DFT results

[LAK] orthorhombic Co3 Ru3 Ta2 (Pmmm): density of states N(E) averaged over approximately E_F ± 0.2 eV = 0.955 states/eV per atom
[LDA] hcp rhenium, at 5 GPa: V/N = 14.2 Å³/atom [observed: Re (P63/mmc) at ambient pressure: volume = 14.71 Å³/atom (diffraction)]
[PBE] tetragonal Al1 In1 (P4/mmm), +4.5% uniaxial strain along [001], other dimensions held (remark: doubtful): E_strained − E_unstrained = 10.95 meV/atom
[PBEsol] rhombohedral Al5 Ni1 (R3̄c): ρ_calc = 3.652 g/cm^3, mean distance to the closest neighbouring atom = 2.701 Å, cell length a = 4.699 Å, lattice constant c = 27.62 Å, mean distance between the nickel site and the 12 closest atoms = 2.745 Å
[GW (G₀W₀@PBE)] trigonal Al1 Ga5 N6 (P3m1), +2.4% biaxial strain in the (0001) plane, other dimensions held: computed direct band gap = 3.010 eV
[BLYP] rhombohedral Al1 O6 Y3 (R3) (remark: doubtful): harmonic mean of the directional hole effective masses = 2.198 m_e
[r2SCAN] B-ditantalum pentoxide: harmonic mean of the directional hole effective masses = 3.905 m_e
[r2SCAN] ScCu6Al6 (Immm): density of states N(E) averaged over approximately E_F ± 0.4 eV = 0.279 states/eV per atom
[PBE] trigonal S2 Se2 Sn1 Ti1 (P3m1), -3% biaxial strain in the (0001) plane: computed electronic band gap = 0.00 eV
[RPBE] HfZrTi2Ir4Si4 (Pm): density of states N(E) averaged over approximately E_F ± 0.4 eV = 0.602 states/eV per atom
[MACE-MPA-0+D3(BJ) (machine-learned potential)] monoclinic S1 Se1 Sn1 (P2/m), +1% uniaxial strain along [001] (remark: without LO-TO splitting): highest optical phonon frequency at Γ = 290 cm⁻¹
[AM05] Ba2RuMnBi4 (I-4m2) (remark: doubtful: it includes the strain energy of another functional's geometry): formation enthalpy = -0.13 eV per atom